DFT results

Formula & Space group & Case & Functional & Remark & Result & experiment \\
\hline
rhombohedral ordered Ga0.5Al1.5NAs & R3m & - & GGA-PBEsol & - & unit-cell parameter a 3.480 Å; lattice constant c 36.26 Å & - \\
hcp Ag & P63/mmc & - & GGA-PBE & - & unit-cell parameter a 2.937 Å; lattice constant c 4.783 Å; theoretical density 10.03 g/cm^3; mean nearest-neighbor separation 2.931 Å; shortest interatomic distance 2.931 Å & a = 2.93, c = 4.79 Å (diffraction); Ag (phase not stated): density 10.5 g/cm³ (293 K, cubic) \\
hexagonal MoNiP2 & P63/mmc & - & GGA-PBE & - & unit-cell parameter a 3.350 Å; lattice constant c 11.17 Å & - \\
Y2AlInN4 & R3m & - & GGA-PBEsol & - & unit-cell parameter a 3.289 Å; lattice constant c 31.72 Å & - \\
monoclinic ordered GaP0.5As0.5 & Cm & Sn incorporated on the Ga sublattice (site 5 of 6), doped with 5.56% tin & r²SCAN & - & unit-cell parameter a 13.08 Å; b 3.951 Å; lattice constant c 11.18 Å; mean dopant-site bond length (CN = 4) 2.559 Å; lattice volume change on a per-atom basis 1.643 % & - \\
monoclinic ordered W0.5Mo0.5Te2 & Cm & - & PBE+D3(BJ) & - & unit-cell parameter a 13.86 Å; b 3.508 Å; lattice constant c 6.077 Å; theoretical density 8.977 g/cm^3; mean nearest-neighbor separation 2.718 Å; conventional unit cell angle β 98.42 ° & - \\
GeSc2Te4 & I-4m2 & Sn substituting for Sc (site 2 of 2), 1 in 10 & GGA-PBE & doubtful: the cells may differ in a second way, such as a distortion that only some of them made, so their differences needn't come from the stated change & unit-cell parameter a 5.936 Å; lattice constant c 11.88 Å; lattice volume change on a per-atom basis 1.634 % & - \\
Ba2TiTaO6 & Cmmm & F substituting for O (next to 2 Ti), 1 in 18 & GGA-PBEsol & - & unit-cell parameter a 8.056 Å; b 8.065 Å; lattice constant c 4.069 Å; mean dopant-site bond length (CN = 2) 2.198 Å; lattice volume change on a per-atom basis 0.667 % & - \\
Ba2ZrSnO6 & P4/mmm & In substituting for Ba, 25% In & DFT-LDA & - & unit-cell parameter a 5.773 Å; lattice constant c 4.146 Å; mean dopant-site bond length (CN = 12) 2.898 Å; lattice volume change on a per-atom basis -1.833 % & - \\
rhombohedral Mo2WNb2 & R-3m & - & GGA-PBEsol & - & unit-cell parameter a 4.504 Å; lattice constant c 13.79 Å; theoretical density 11.54 g/cm^3; mean nearest-neighbor separation 2.733 Å; shortest interatomic distance 2.721 Å & - \\
tetragonal CoFe6Mn & P4/mmm & Ir incorporated on the Co sublattice, 1/4 substitution & GGA-PBE & - & unit-cell parameter a 5.705 Å; lattice constant c 2.840 Å; mean dopant-site bond length (CN = 8) 2.524 Å; lattice volume change on a per-atom basis 1.554 % & - \\
NaNbO3 & R3c & N substituting for O, 8.33% N & GGA-PBE & - & unit-cell parameter a 5.584 Å; lattice constant c 13.93 Å; mean separation between the doped site and its nearest neighbour (NN) 1.975 Å; lattice volume change on a per-atom basis 1.145 % & - \\
monoclinic Sn3S5Se & Cm & - & PBE+D3(BJ) & - & unit-cell parameter a 13.34 Å; b 3.699 Å; lattice constant c 8.667 Å; theoretical density 4.760 g/cm^3; mean nearest-neighbor separation 2.593 Å; conventional unit cell angle β 103.8 ° & - \\
zinc-blende SnC & F-43m & N substituting for C, 25% N & r²SCAN & - & unit-cell parameter a 5.071 Å; mean dopant-site bond length (CN = 4) 2.205 Å; lattice volume change on a per-atom basis 1.147 % & - \\
Mg2GeSiN4 & P21 & - & GGA-PBE & - & unit-cell parameter a 5.432 Å; b 5.113 Å; lattice constant c 6.582 Å; theoretical density 3.731 g/cm^3; mean nearest-neighbor separation 1.864 Å; conventional unit cell angle β 90.14 ° & - \\
hexagonal V3As2Se3 & P-62m & Si incorporated on the As sublattice, 1/6 substitution & GGA-PBEsol & not the ground state & unit-cell parameter a 6.995 Å; lattice constant c 3.185 Å; mean dopant-site bond length (CN = 6) 2.680 Å; lattice volume change on a per-atom basis -0.879 % & - \\
orthorhombic FeMn2Ge & Ama2 & - & GGA-PBEsol & - & unit-cell parameter a 4.102 Å; b 8.794 Å; lattice constant c 5.065 Å; theoretical density 8.666 g/cm^3; mean nearest-neighbor separation 2.466 Å; shortest interatomic distance 2.442 Å & - \\
monoclinic ZrO2 & P21/c & - & GGA-PBE & - & unit-cell parameter a 5.190 Å; b 5.242 Å; lattice constant c 5.378 Å; theoretical density 5.675 g/cm^3; mean nearest-neighbor separation 2.094 Å; conventional unit cell angle β 99.68 ° & a = 5.147, b = 5.204, c = 5.313 Å (X-ray powder diffraction, on the paper's own axes), density 5.73 g/cm³ (monoclinic, free from Hf) \\
tetragonal Al4CuRu & P4/nmm & Pt incorporated on the Ru sublattice, 1/4 substitution & GGA-PBE & - & unit-cell parameter a 4.133 Å; lattice constant c 11.71 Å; mean dopant-site bond length (CN = 8) 2.577 Å; lattice volume change on a per-atom basis 0.594 % & - \\
monoclinic Ti2CaS4 & P2/m & - & GGA-PBEsol & - & unit-cell parameter a 5.874 Å; b 3.496 Å; lattice constant c 6.843 Å; conventional unit cell angle β 107.0 ° & - \\
cubic SnAgLi2 & Fm-3m & Pb incorporated on the Sn sublattice, 1/8 substitution & DFT-LDA & - & unit-cell parameter a 6.329 Å; mean dopant-site bond length (CN = 8) 2.764 Å; lattice volume change on a per-atom basis 0.775 % & - \\
MgCr2O4 & I41/amd & - & r²SCAN & - & unit-cell parameter a 5.925 Å; lattice constant c 8.258 Å & a = 5.894, c = 8.315 Å (5.7 K, synchrotron X-ray powder diffraction) \\
Si2CGe & P3m1 & - & r²SCAN & - & unit-cell parameter a 3.471 Å; lattice constant c 11.70 Å & - \\
monoclinic MnCdSeTe & Cm & Bi incorporated on the Se sublattice, 1/8 substitution & GGA-PBEsol & - & unit-cell parameter a 7.514 Å; b 4.375 Å; lattice constant c 7.487 Å; mean dopant-site bond length (CN = 4) 2.776 Å; lattice volume change on a per-atom basis 1.417 % & - \\
trigonal Pt3TeSe5 & P3m1 & Sb incorporated on the Se sublattice (site 2 of 5), 1/20 substitution & PBE+D3(BJ) & - & unit-cell parameter a 3.834 Å; lattice constant c 14.56 Å; mean dopant-site bond length (CN = 3) 2.653 Å; lattice volume change on a per-atom basis 0.753 % & - \\
zincblende CdTe & - & - & GGA-PBE & - & unit-cell parameter a 6.619 Å; theoretical density 5.497 g/cm^3; mean nearest-neighbor separation 2.866 Å; shortest interatomic distance 2.866 Å & a = 6.48 Å (β, cubic), density 5.9 g/cm³ (298 K) \\
C15 Fe2Hf & - & - & GGA-PBE & - & unit-cell parameter a 6.979 Å & a = 7.028 Å (C15, 298 K) \\
HgZn2SeTe2 & Cm & Ag substituting for Hg, under +4.5% of biaxial strain in the (10-10) plane (on the ordered crystal's own axes), 1 in 4 & GGA-PBEsol & - & unit-cell parameter a 7.073 Å; b 4.501 Å; lattice constant c 10.98 Å; mean dopant-site bond length (CN = 4) 2.667 Å; lattice volume change on a per-atom basis -1.566 % & - \\
Sn3Si5 & Pm & - & GGA-PBE & - & unit-cell parameter a 5.910 Å; b 4.176 Å; lattice constant c 8.338 Å; theoretical density 4.007 g/cm^3; mean nearest-neighbor separation 2.454 Å; conventional unit cell angle β 90.24 ° & - \\
Zn2SiO4-II & - & - & GGA-PBEsol & - & unit-cell parameter a 7.032 Å; lattice constant c 6.440 Å & a = 7.007, c = 6.464 Å (diffraction structure refinement) \\
monoclinic ordered In0.5Ga0.5AlO3 & Cm & - & GGA-PBEsol & - & unit-cell parameter a 12.32 Å; b 3.067 Å; lattice constant c 5.890 Å & - \\
tetragonal ordered Ge0.5Si2.5N4 & I-4 & B incorporated on the Si sublattice (site 2 of 2), 1/10 substitution & GGA-PBE & - & unit-cell parameter a 6.479 Å; lattice constant c 6.539 Å; mean dopant-site bond length (CN = 4) 1.612 Å; lattice volume change on a per-atom basis -2.547 % & - \\